Simulation summary

B1 titanium carbide, -0.8% (110) biaxial strain / DFT (PBEsol) / average DOS within approximately ±0.2 eV of the Fermi level: 0.149 states/eV per atom / unscreened plasma energy averaged over polarisation directions: 3.590 eV / direction-averaged ρλ: 23.90 10⁻¹⁶ Ω m² / strain energy E$_s$: 2.278 meV/atom / average in-plane stress (tensile positive): -4.705 GPa
rocksalt yttrium arsenide, biaxially strained by -4.5% in the (001) plane, cell otherwise fixed / DFT (PBEsol) / phonon-limited basal-plane resistivity at 300 K: 13.88 μΩ·cm / e-ph resistivity at 300 K (I ∥ c): 18.12 μΩ·cm / λ$_{ep}$: 0.113 / electronic mean free path at T = 300 K: 31.55 nm
rutile tin dioxide (P4$_2$/mnm), TiO2 (rutile) type input geometry / DFT (PBEsol) / ΔH$_f$: -1.8 eV/atom; vs experiment: formation enthalpy = -580.7 kJ/mol, or -2.006 eV/atom (tetragonal, 298 K)
ordered Ge$_{0.25}$Si$_{0.75}$ (P$\bar{4}$m2), +1.2% (110) biaxial strain / Tersoff (force field) / strain energy E$_s$: 2.666 meV/atom / average in-plane stress (tensile positive): 1.706 GPa
potassium magnesium hydride (Pm$\bar{3}$m), uniaxial strain ε = -0.75% along [111] / DFT (PBEsol) / bulk modulus B$_0$: 38 GPa
TaVN (P3m1) / DFT (PBEsol) / wavenumber of the lowest-lying optical phonon at the Brillouin zone centre (negative if imaginary): 169.6 cm^-1 / phonon-limited basal-plane resistivity at 300 K: 15.64 μΩ·cm / e-ph resistivity at 300 K (I ∥ c): 12.87 μΩ·cm / λ$_{ep}$: 0.363 / electronic mean free path at T = 300 K: 7.256 nm
zincblende beryllium selenide (F$\bar{4}$3m) / SCAN / V/N: 17 Å³/atom
zinc-blende BP (F-43m), +1.2% biaxial strain in the (001) plane / DFT-LDA / effective mass of electrons: 0.32 m_e; vs experiment: unstrained BP (zincblende, F-43m): electron mass = 0.67 m_e (300 K)
Zr$_2$NbCN$_2$ (P$\bar{3}$m1) / DFT (PBEsol) / wavenumber of the lowest-lying optical phonon at the Brillouin zone centre (negative if imaginary): 142.6 cm^-1
NiAgRu$_2$ (I4/mmm) / DFT (PBEsol) / bulk modulus B$_0$: 243 GPa
gold (Fm$\bar{3}$m), +3% (110) biaxial strain / DFT (r2SCAN) (remark: doubtful) / strain energy E$_s$: 14.01 meV/atom
fcc palladium / DFT (PBEsol) / bulk modulus B$_0$: 207 GPa; vs experiment: bulk modulus = 181 GPa (fcc)
c-boron nitride, biaxially strained by -4.5% in the (001) plane, cell otherwise fixed / revTPSS / calculated band-gap energy: 3.9 eV; vs experiment: unstrained BN (zincblende, F-43m): band gap = 6.4 eV (300 K)
t-zirconia, uniaxial strain ε = +3% along [110] / DFT (PBEsol) (remark: doubtful) / directionally averaged hole effective mass (harmonic mean): 1.354 m_e
α-quartz silica (P3$_1$21), -1.5% (0001) biaxial strain / PET-MAD-S 1.6 (machine-learned potential) / average κ$_L$ at 300 K: 7.762 W/(m K) / κ$_L$ (⊥ c, 300 K): 5.599 W/(m K) / c-axis κ$_{lat}$ at 300 K: 12.09 W/(m K) / lattice thermal conductivity (κ$_{xx}$ + κ$_{yy}$ + κ$_{zz}$)/3 at 300 K with one isotope per element: 7.781 W/(m K); vs experiment: SiO2 (P3221): thermal conductivity = 6.2 W/(m K) (in the basal plane, at room temperature, by beam-offset frequency-domain thermoreflectance, on a single crystal); unstrained SiO2 (quartz, P3121): thermal conductivity = 7.7 W/(m K) (at Earth-surface temperature); unstrained SiO2 (α-quartz, P3121): thermal conductivity = 10.4 W/(m K) (single crystal, along c, 300 K)
hexagonal rhenium diboride, uniaxial strain ε = -1% along [0001] / DFT (PBEsol) / phonon-limited basal-plane resistivity at 300 K: 11.67 μΩ·cm / e-ph resistivity at 300 K (I ∥ c): 2.725 μΩ·cm / λ$_{ep}$: 0.213 / electronic mean free path at T = 300 K: 18.98 nm
NaCl-type magnesium selenide / SCAN / V/N: 20 Å³/atom
PbSb2O6 (P-31m), at 12 GPa / DFT (PBEsol) / V/N: 13 Å³/atom; vs experiment: PbSb2O6 (P-31m) at ambient pressure: volume = 14.49 Å³/atom (diffraction)
rocksalt calcium sulfide, uniaxial strain ε = -2% along [001] / MACE-MPA-0+D3(BJ) (machine-learned potential) / strain energy E$_s$: 4.098 meV/atom / uniaxial stress (tension positive): -3.032 GPa
HfRuPdSi2 (I-4m2), on the lattice of HfRuNiSi2 / DFT (PBEsol) / average DOS within approximately ±0.2 eV of the Fermi level: 0.354 states/eV per atom
L12 Pt$_3$Sn (Pm$\bar{3}$m) / AM05 / average DOS within approximately ±0.2 eV of the Fermi level: 0.296 states/eV per atom / avg. Fermi velocity v$_F$: 3.162 10⁵ m/s
cubic aluminum antimonide / DFT (PBEsol) / V/N: 29 Å³/atom; vs experiment: volume = 28.86 Å³/atom (diffraction)
rocksalt calcium selenide / DFT (PBE) / calculated smallest valence-to-conduction band gap at the same k-point: 2.994 eV; vs experiment: smallest direct gap = 4.9 eV (NaCl structure, 2 K, at X)
TiSiC$_2$ (P3m1) / MACE-MPA-0 (machine-learned potential) / V/N: 12 Å³/atom
WSiAs (P4/nmm) / DFT (PBEsol) / V/N: 15 Å³/atom
2H-LiNbS$_2$ (P6$_3$/mmc) / DFT (PBEsol) / V/N: 15 Å³/atom; vs experiment: volume = 15.49 Å³/atom (diffraction)
fluorite calcium fluoride, at 8 GPa / DFT (r2SCAN) / V/N: 12 Å³/atom; vs experiment: CaF2 (Fm-3m) at ambient pressure: volume = 13.50 Å³/atom (100 K, diffraction)
Li2ZrN2 (P-3m1), -1.6% biaxial strain in the (0001) plane / DFT (r2SCAN) / V/N: 10 Å³/atom
lithium arsenide (P6$_3$/mmc) / PET-OMAD-S (machine-learned potential) / elastic tensor component C$_{44}$: 19.99 GPa / Poisson's ratio (Voigt–Reuss–Hill average): 0.163 / aggregate compressional wave velocity V$_P$: 5.431 km s⁻¹ / isotropic aggregate V$_S$: 3.448 km s⁻¹ / Debye temperature from elastic wave velocities: 450.4 K
AlB2-type magnesium diboride, at 20 GPa / DFT (PBEsol) / average DOS within approximately ±0.2 eV of the Fermi level: 0.219 states/eV per atom / avg. Fermi velocity v$_F$: 8.793 10⁵ m/s / unscreened plasma energy averaged over polarisation directions: 7.600 eV / Drude plasma frequency for light polarized in the basal plane: 7.591 eV / free-carrier plasma energy in the c direction: 7.619 eV / direction-averaged ρλ: 8.163 10⁻¹⁶ Ω m²; vs experiment: MgB2 (P6/mmm): plasma energy = 6.3 eV (roughly, along c, from the spectral weight below 1.7 eV, at room temperature, by ellipsometry and reflectivity, on a single crystal); MgB2 (P6/mmm) at ambient pressure: plasma energy = 6.3 eV (in the basal plane, 295 K, ellipsometry and reflectivity)
antifluorite sodium selenide (Fm$\bar{3}$m), +1% (110) biaxial strain / DFT (PBE) / calculated smallest valence-to-conduction band gap at the same k-point: 2.043 eV
HfZr$_2$C$_3$ (P$\bar{3}$m1) / DFT (PBE) / average DOS within approximately ±0.2 eV of the Fermi level: 0.145 states/eV per atom